monoclinic PtSSe [C2/m, no. 12] | r²SCAN+D3(BJ) | cell volume per atom: 21 Å³ per atom
tetragonal AlB2P2As [I-4m2, no. 119] | r²SCAN | cell volume per atom: 15 Å³ per atom
tetragonal ordered CuIn0.5Ga0.5Te2 [I-42m, no. 121], (001) plane strained biaxially by +1.5% | PET-MAD-S 1.6 (machine-learned potential) | cell volume per atom: 29 Å³ per atom
monoclinic Mg2ScPd2 [C2/m, no. 12], ε_[001] = +0.8%, uniaxial | MS-B86bl | cell volume per atom: 18 Å³ per atom
vacancy-ordered double perovskite Cs2ZrBr6 [Fm-3m, no. 225] | HSE | cell volume per atom: 38 Å³ per atom
monoclinic ZrSn2Se6 [C2/m, no. 12] | DFT-LDA | cell volume per atom: 25 Å³ per atom
rhombohedral RbSrCaO6I [R3, no. 146], under 2.5 GPa pressure | PET-OMat-S (machine-learned potential) | cell volume per atom: 16 Å³ per atom
NiAs-type VP, atoms initially in the NiAs-type arrangement | PET-MAD-S 1.6 (machine-learned potential) | cell volume per atom: 13 Å³ per atom; vs experiment: volume 13.62 Å³/atom (diffraction)
Nb8Mn [I4/mmm] | HSE | cell volume per atom: 17 Å³ per atom
orthorhombic Al2In2BiAsSb2 [Fmm2, no. 42] | r²SCAN | cell volume per atom: 31 Å³ per atom
tetragonal Pt2AgCu5 [I4/mmm, no. 139] | HSE | cell volume per atom: 14 Å³ per atom
trigonal ReWSe3Te [P3m1, no. 156] | BEEF-vdW | cell volume per atom: 23 Å³ per atom